Q: What does HSE12s give for Pd₃Ni₃GeSi₅ (space group P4mm, #99) (-2.4% [110] uniaxial strain)?
A: The volume is 13 Å³ per atom.

Task: estimate the PET-OMat-S (machine-learned potential) result for TaVGe (space group P-62m).
Answer: bulk modulus 192 GPa

Q: What does AM05 give for Sr₃SnSe (space group Pm3̄m, #221)?
A: The shear modulus (Hill average) is 19.05 GPa, the Young's modulus (Hill average) is 46.92 GPa, the elastic constant C11 is 78.80 GPa, the elastic constant C12 is 4.27 GPa, the elastic constant C44 is 11.73 GPa and the Poisson's ratio (Hill average) is 0.231.

Task: estimate the DFT (PBEsol) result for TeO₂ (space group Ima2, #46) ([001], [100] shear strain component = +3%).
Answer: electron effective mass 0.45 electron masses

Q: What does DFT (PBEsol) give for Eu2Pt (space group Fm-3m)?
A: The density of states within about 0.2 eV of the Fermi level is 4.253 states/eV per atom, the mean Fermi velocity is 0.472 10⁵ m/s, the spin polarisation near the Fermi level is 93.23 % and the largest spin moment on one atom is 6.580 μB.

Q: What does rVV10 give for C₈H₄N₂Se₂ (space group P2₁/c, #14) (external pressure of 1.5 GPa)?
A: The calculated band gap is 2.5 eV.

Task: estimate the M11-L result for BaNiCu₂ (space group R3m, #160) (+2% equibiaxial strain in (0001)).
Answer: density of states within about 0.2 eV of the Fermi level 0.672 states/eV per atom and mean Fermi velocity 3.898 10⁵ m/s

Q: What does DFT (PBEsol) give for Sc3Cu2Si4 (space group C2/m)?
A: The density of states within about 0.2 eV of the Fermi level is 0.293 states/eV per atom.

Task: estimate the r2SCAN meta-GGA result for MnSn6 (space group Cmcm) (at 1 GPa).
Answer: calculated band gap 0.0 eV

Task: estimate the SevenNet-l3i5 (machine-learned potential) result for TiNbO₄ (space group I4̄m2, #119).
Answer: volume 13 Å³ per atom

Q: What does r2SCAN meta-GGA give for bcc Fe (space group Im-3m) (spins parallel)?
A: The volume is 12 Å³ per atom.
When Fe (Im-3m) is measured, the volume is 11.84 Å³/atom (diffraction).

Q: What does SevenNet-0 (machine-learned potential) give for Ba3SrSn2O6 (space group P-3m1)?
A: The lowest optical phonon at the zone centre (negative if imaginary) is -129.0 cm⁻¹.

Q: What does DFT (PBEsol) give for CoAgInBi (space group Pmn2₁, #31) (-2.25% [100] uniaxial strain)?
A: The volume is 20 Å³ per atom.

Task: estimate the TM result for Zr₄Ti₃Al₅V₄ (space group I4mm, #107) (lattice parameters set to Zr₄Ti₃Mn₅V₄ values).
Answer: density of states within about 0.4 eV of the Fermi level 1.107 states/eV per atom

Task: estimate the rev-vdW-DF2 result for monoclinic NbTe2 (space group C2/m).
Answer: density of states within about 0.4 eV of the Fermi level 0.429 states/eV per atom

Task: estimate the BEEF-vdW result for Cu₂ZnCdGa₂S₆ (space group P1, #1) (-1.2% equibiaxial strain in (001)).
Answer: electron effective mass 0.14 electron masses

Task: estimate the mTASK result for Be₂Zn₃Te₅ (space group R3m, #160).
Answer: hole mass (harmonic mean over directions) 0.311 m_e

Task: estimate the DFT (PBEsol) result for BaSrNiSbO₆ (space group F4̄3m, #216) (-2% equibiaxial strain in (001)).
Answer: calculated band gap 0.0 eV

Task: estimate the mBEEF result for CaMgAu₂Si₂ (space group P3̄m1, #164) (lattice parameters set to CaMgPd₂Si₂ values).
Answer: calculated band gap 0.0 eV

Task: estimate the DFT (PBEsol) result for SrCaCo₂In₈ (space group Pmm2, #25).
Answer: formation energy -0.3 eV per atom

Q: What does r2SCAN+D3(BJ) give for C10H12N2 (space group Cc)?
A: The calculated band gap is 3.0 eV.

Q: What does r2SCAN meta-GGA give for CdHg₃Zn₃Te₇ (space group R3m, #160)?
A: The electron effective mass is 0.04 electron masses.

Task: estimate the revTPSS result for Ni₃Au₂Zn₃ (space group P4̄m2, #115) (-1.5% [001] uniaxial strain).
Answer: density of states within about 0.2 eV of the Fermi level 0.360 states/eV per atom, energy relative to the unstrained cell 1.362 meV/atom and uniaxial stress, positive in tension -1.531 GPa

Task: estimate the GAM result for Ag₂ZnSiSSe₃ (space group Cm, #8).
Answer: volume 25 Å³ per atom

Q: What does MS1 give for Ir₂Sb₅O₁₂ (space group C2/m, #12) (remark: doubtful: the average over energy may be far from the value at the Fermi level itself, and can even change the other way)?
A: The density of states within about 0.4 eV of the Fermi level is 0.201 states/eV per atom.

Task: estimate the r2SCAN+D3(BJ) result for HfZr₂S₃Se₃ (space group R3, #146) (-0.5% [112̄0] uniaxial strain) (remark: doubtful).
Answer: electron effective mass 0.59 electron masses

Task: estimate the DFT (PBEsol) result for Sc₂GaSb (space group Cmcm, #63) (-3.6% [001] uniaxial strain).
Answer: volume 22 Å³ per atom

Task: estimate the r2SCAN+rVV10 result for C₃₄H₄₂N₆NiS₄ (space group P1̄, #2) (remark: doubtful: the cell isn't fully relaxed).
Answer: volume 10 Å³ per atom
In the lab, it shows a volume of 10.96 Å³/atom (296 K, diffraction).

Q: What does r2SCAN meta-GGA give for CrCu₃ (space group I4/mmm, #139) (lattice parameters set to CrAu₃ values)?
A: The density of states within about 0.4 eV of the Fermi level is 0.363 states/eV per atom, the largest spin moment on one atom is 4.004 μB and the orbital moment of the most magnetic element is -0.020 μB.

Task: estimate the RPA@PBEsol result for FePd3 (space group I4/mmm) (remark: doubtful: it includes the strain energy of another functional's geometry).
Answer: formation energy -0.2 eV per atom
As measured, FePd3 (Pm-3m) has a formation enthalpy of -63.99 kJ/mol (high-temperature direct synthesis calorimetry).

Task: estimate the HSE06 hybrid DFT result for VAg₂ (space group Immm, #71) (remark: not the ground state; doubtful).
Answer: volume 16 Å³ per atom

Q: What does HSE06 hybrid DFT give for Y₂Al₃Si₂ (space group C2/m, #12)?
A: The elastic Debye temperature is 531.7 K.